Simulation summary

Calculations on In₂GaAlAs₄ (P-4m2) with PET-OMat-S+D3(BJ) (machine-learned potential) yield a c44 of 39.51 GPa, a Hill-averaged Poisson ratio of 0.291, an empirically estimated Vickers hardness of 4.499 GPa, a longitudinal sound velocity vl (polycrystalline) of 4.463 km s⁻¹, a transverse wave speed cT in a polycrystalline solid of 2.421 km s⁻¹ and a Debye characteristic temperature from elastic data of 273.0 K.
With MACE-MPA-0 (machine-learned potential), we obtain for In₂BSb₃ (P-3m1) a c44 of 4.23 GPa.
Calculations on cadmium oxide (P4₂/mnm) with DFT (PBEsol) yield a c44 of 14.00 GPa.
Calculations on PbSi5C5Sn (P3) with PET-OMat-S (machine-learned potential) yield a c44 of 89.11 GPa, a Hill-averaged Poisson ratio of 0.209, a longitudinal sound velocity vl (polycrystalline) of 7.202 km s⁻¹, a transverse wave speed cT in a polycrystalline solid of 4.370 km s⁻¹ and a Debye characteristic temperature from elastic data of 602.2 K.
Calculations on wurtzite gallium arsenide (P6₃mc) with PET-MAD-S 1.6+D3(BJ) (machine-learned potential) yield a c44 of 33.37 GPa, a Hill-averaged Poisson ratio of 0.244, an empirically estimated Vickers hardness of 6.167 GPa, a longitudinal sound velocity vl (polycrystalline) of 4.751 km s⁻¹, a transverse wave speed cT in a polycrystalline solid of 2.764 km s⁻¹ and a Debye characteristic temperature from elastic data of 323.6 K. Experiment gives GaAs (F-43m) a Poisson's ratio of 0.244 (isotropic average of measured elastic constants), a transverse speed of sound of 3.35 km/s (single crystal, 300 K, piezoelectrically active shear mode) and a Debye temperature of 360 K (effective value at 300 K). Experiment gives GaAs (cubic, F-43m) a longitudinal speed of sound of 5.2 km/s. Experiment gives GaAs (sphalerite, F-43m) a Knoop hardness of 7.5 GPa (single crystal, 25 g load, varies with orientation).
With EAM (force field), we obtain for MoCuAl₁₀ (R-3) a c44 of 20.13 GPa, a Hill-averaged Poisson ratio of 0.348, a longitudinal sound velocity vl (polycrystalline) of 5.585 km s⁻¹, a transverse wave speed cT in a polycrystalline solid of 2.698 km s⁻¹ and a Debye characteristic temperature from elastic data of 354.9 K.
With r2SCAN meta-GGA, we obtain for B2 ZrRu a c44 of 69.52 GPa, a melting point of 2422 K, a Hill-averaged Poisson ratio of 0.301, a longitudinal sound velocity vl (polycrystalline) of 5.820 km s⁻¹, a transverse wave speed cT in a polycrystalline solid of 3.106 km s⁻¹ and a Debye characteristic temperature from elastic data of 399.1 K. As measured, it has a melting point of 2403 K.
Calculations on Ge₃C (P-4m2) with GFN1-xTB (tight binding) yield a c44 of 50.31 GPa, a Hill-averaged Poisson ratio of 0.286, an empirically estimated Vickers hardness of 7.405 GPa, a longitudinal sound velocity vl (polycrystalline) of 5.560 km s⁻¹, a transverse wave speed cT in a polycrystalline solid of 3.045 km s⁻¹ and a Debye characteristic temperature from elastic data of 385.4 K.